Simulation summary

With PBE, we obtain for L12 Ni3Pt(1 1 1) (4.2-Å-thick slab) an E_vac − E_F of 5.18 eV. Calculations on TiGe3O8 (space group Immm) with PBE yield a formation energy of -1.95 eV per atom. Calculations on HfZr2Ti2N5 (space group R-3m) with revTPSS yield a density of states within about 0.4 eV of the Fermi energy of 0.348 states/eV per atom. Calculations on Al2AsP (space group P-4m2) with PW91 yield an alloy formation enthalpy from the F-43m parent compounds AlP and AlAs of 7.528 meV atom⁻¹. Calculations on FeCo3(0 0 1) (space group C2/c) (4.0-Å-thick slab) with AM05 (remark: doubtful: it includes the strain energy of another functional's geometry) yield a surface energy σ of 2.78 J/m2. With WC, we obtain for the (001) surface of FeSi-type RuSi (space group P213) (9.4 Å film) (remark: doubtful: it includes the strain energy of another functional's geometry) a surface energy σ of 2.36 J/m2. With optB88-vdW, we obtain for the Sb(Si) defect in Sn2Ge5Si (space group P3m1) (1 out of 4) (remark: doubtful) an energy of substitution of 0.16 eV. Calculations on rock-salt AlN(0 0 1) (22.2-Å-thick slab) with PBE+D4 yield an electron affinity χ of 1.24 eV. Experiment gives AlN (phase not stated) an electron affinity of 1.9 eV (clean surface, approximate). With PBEsol, we obtain for GaAlSb2(1 0 0) (space group P-4m2) (10.9-Å-thick slab) a mean nearest-neighbour distance of 2.647 Å, a slab thickness between the outermost nuclei of 9.226 Å and a minimum nearest-neighbour distance of 2.616 Å. With PBE+D3(BJ), we obtain for the V(Li) (q = 0) defect in LiH (space group R-3m) (in-plane strain: -2.4% biaxial, plane: (111), cell size: 54 atoms, μ_H at the H-rich limit) (remark: doubtful: it includes the strain energy of another functional's geometry) an E_form of 2.48 eV. Calculations on the Cd(Sc) defect (site 3 of 3) in YSc5N6 (space group P-3m1) (1 out of 15) with PBEsol (remark: doubtful) yield a density of states within about 0.4 eV of the Fermi energy of 0.129 states/eV per atom. With PBEsol, we obtain for GaAl3O6 (space group P1) (remark: doubtful: it relaxed to a cell whose proportions differ from the given one's by over 8%) a calculated largest energy gap near the Fermi level of 3.692 eV and a calculated energy gap between occupied and unoccupied states of 3.692 eV. As measured, GaAl3O6 (alloy, R-3c) has a band gap of 7.88 eV (film, XPS energy-loss onset).